FeB-type MnB (space group Pnma) | PBE0 | local spin moment on Mn 3.19 Bohr magnetons
bcc W | MS2 | second-order elastic constant C33 566 GPa | second-order elastic constant C44 155 GPa | second-order elastic constant C66 155 GPa; vs experiment: C44 151.4 GPa (single crystal)
cubic CoSe2 | vdW-DF3-opt2 | ΔE_f -0.34 eV per atom; vs experiment: formation enthalpy -105.5 kJ/mol (298.15 K, selected mean of calorimetric and electrochemical cell values)
monoclinic NiP2, at the r²SCAN equilibrium geometry | DD-r2SCANH | calculated band gap E_g 0.77 eV; vs experiment: optical gap 0.73 eV (300 K, direct)
tetragonal Tl2CdSnSe4 (space group No. 121) | r2SCANh | ΔE_f -0.59 eV per atom
Cs2ZnGe3S8 (space group P21/c), on the r2SCAN+rVV10 structure | LC-ωPBE (remark: it relaxed far from the starting structure) | calculated minimum direct band gap 8.32 eV
SiS2-type BeCl2 | BEEF-vdW | ΔE_f -1.55 eV per atom; vs experiment: formation enthalpy -494 kJ/mol (SiS2 type)
bytízite (Cu3SbSe3) | rVV10 | lattice parameter a 8.025 Å | length of lattice vector b 10.577 Å | unit-cell parameter c 7.187 Å; vs experiment: a = 7.981, b = 10.604, c = 6.834 Å (powder, X-ray diffraction, on the paper's own axes)
tetragonal CaWO4 (space group No. 88) | HSEsol | aggregate shear modulus 35.5 GPa | E_iso 93.4 GPa | Poisson's ratio of a randomly oriented polycrystal 0.317 | second-order elastic constant C11 153 GPa | second-order elastic constant C12 69.7 GPa | second-order elastic constant C13 46.8 GPa; vs experiment: shear modulus 37.18 GPa (tetragonal, 295 K, Hill average of single-crystal elastic constants), Young's modulus 96 GPa, Poisson's ratio 0.293 (tetragonal, 295 K, Hill average of single-crystal elastic constants), C11 143 GPa (single crystal, 293 K), C12 61 GPa (scheelite, single crystal, 298 K), C13 56.2 GPa (at 300 K)
ilmenite-type CoTiO3, using the r2SCAN+U-optimized structure | B3LYP | calculated band gap E_g 3.81 eV; vs experiment: band gap 2.28 eV
hexagonal Tl (space group No. 194) | rev-vdW-DF2 | volume 30.1 Å³/atom; vs experiment: volume 28.57 Å³/atom (297 K, diffraction)
orthorhombic perovskite TbFeO3 | r2SCAN meta-GGA | lattice parameter a 5.610 Å | length of lattice vector b 7.609 Å | unit-cell parameter c 5.281 Å; vs experiment: a = 5.33, b = 5.6, c = 7.65 Å (orthorhombic perovskite, single crystal, 300 K, Pbnm setting, x-ray diffraction, on the paper's own axes)
beta-NaBH4 (space group No. 137) | LAK | ΔE_f -0.42 eV per atom; vs experiment: NaBH4 (Fm-3m): formation enthalpy -188.6 kJ/mol (298 K)
cubic Li2Pt3B (space group No. 212) | vdW-DF2 | ΔE_f -0.63 eV per atom
tetragonal KO2 | r2SCANh | calculated band gap E_g 1.26 eV
cubic CsPbCl3 | AM05 | incompressibility 22 GPa; vs experiment: bulk modulus 20.5 GPa (cubic perovskite, 323 K, adiabatic, from single-crystal constants, pulse ultrasonic elastic constants)
monoclinic CuHg(SeO3)2 (space group No. 14) | r2SCAN+D4 (remark: in its own antiferromagnetic order) | net magnetic moment μ 0.00 μB/atom
orthorhombic Cs2Hg3S4 (space group No. 72) | PBE0 | lattice parameter a 6.385 Å | length of lattice vector b 11.765 Å | unit-cell parameter c 14.616 Å; vs experiment: a = 6.278, b = 11.601, c = 14.431 Å (293 K, diffraction, on the paper's own axes)
rhombohedral LaIr3 (space group No. 166) | vdW-DF-cx | lattice parameter a 5.355 Å | unit-cell parameter c 26.419 Å; vs experiment: a = 5.32, c = 26.34 Å (rhombohedral PuNi3 type, hexagonal setting, diffraction)
Ba3MgNb2O9 (space group P-3m1) | r2SCANh | calculated band gap E_g 4.15 eV
orthorhombic Sr2SnSe5 (space group No. 18), geometry from r2SCAN plus rVV10 nonlocal correlation | r2SCANh | calculated minimum direct band gap 1.88 eV
orthorhombic BaGd2ZnO5 (space group No. 62) | BLYP | net magnetic moment μ 0.00 μB/atom
rock-salt CaSe (space group Fm-3m) | RPBE | static dielectric constant 13.4; vs experiment: static permittivity 7.8
orthorhombic Rb2AgVS4 (space group No. 70) | HSE06+D3 | calculated minimum direct band gap 2.53 eV
L12 YPd3 (space group Pm-3m) | r2SCAN+D4 | ΔE_f -0.89 eV per atom; vs experiment: formation enthalpy -316 kJ/mol (direct synthesis calorimetry)
anglesite (PbSO4) (space group No. 62) | revTPSS | volume 13.4 Å³/atom
chalcopyrite CuGaSe2 (space group No. 122) | vdW-DF2 | aggregate shear modulus 23.2 GPa | E_iso 59.6 GPa | Poisson's ratio of a randomly oriented polycrystal 0.284 | second-order elastic constant C11 65.8 GPa | second-order elastic constant C12 36.4 GPa | second-order elastic constant C13 36.4 GPa
γ-CuI (space group F-43m) | PBE+D3 | aggregate shear modulus 14.8 GPa | E_iso 40.1 GPa | Poisson's ratio of a randomly oriented polycrystal 0.357 | second-order elastic constant C11 57.8 GPa | second-order elastic constant C12 41.2 GPa | second-order elastic constant C13 41.2 GPa; vs experiment: C11 45.1 GPa (sphalerite), C12 30.7 GPa (sphalerite)
cubic Sc2O3 (space group No. 206) | vdW-DF2 | calculated minimum direct band gap 3.80 eV; vs experiment: band gap 5.7 eV
spinel ZnGa2O4 | DFT (PBEsol) (remark: without LO-TO splitting) | maximum zone-center phonon frequency (no LO-TO splitting) 683 cm⁻¹; vs experiment: highest zone-centre phonon 706 cm⁻¹ (powder, Raman)
scacchite (MnCl2) (space group No. 166) | vdW-DF2 | volume 24.5 Å³/atom
B1 SrS | B3LYP | ΔE_f -2.47 eV per atom; vs experiment: formation enthalpy -468.6 kJ/mol (B1, 298 K)